MACE-MPA-0 (machine-learned potential) gives TaAlB (space group Cmcm, orthorhombic) an average volume per atom of 12.6 Å³/atom.
SOGGA gives K2NiF4-type Ca2SiO4 (space group I4/mmm) an average volume per atom of 10.5 Å³/atom. Measurements on Ca2SiO4 (P21/c) find a volume of 12.33 Å³/atom (diffraction).
hybrid DFT (HSE06) gives WAlSe2S2 (space group Cmmm, orthorhombic) an average volume per atom of 20.5 Å³/atom.
DFT-PBEsol predicts that GaAl3N3As (space group Cm, monoclinic) has an average volume per atom of 13.3 Å³/atom.
DFT (r2SCAN) predicts that MgZnCd3Te5 (space group P1, triclinic) has an average volume per atom of 33.5 Å³/atom.
BLYP predicts that BaLiSi (space group P63/mmc, hexagonal) has an average volume per atom of 30.6 Å³/atom.
hybrid DFT (HSE06) predicts that Heusler MnPd2Sn has an average volume per atom of 16.5 Å³/atom. In experiments on MnPd2Sn (Fm-3m), the volume is 16.25 Å³/atom (diffraction).
DFT (r2SCAN) predicts that Hf2Ir6C (space group Fm-3m, cubic) has an average volume per atom of 14.4 Å³/atom.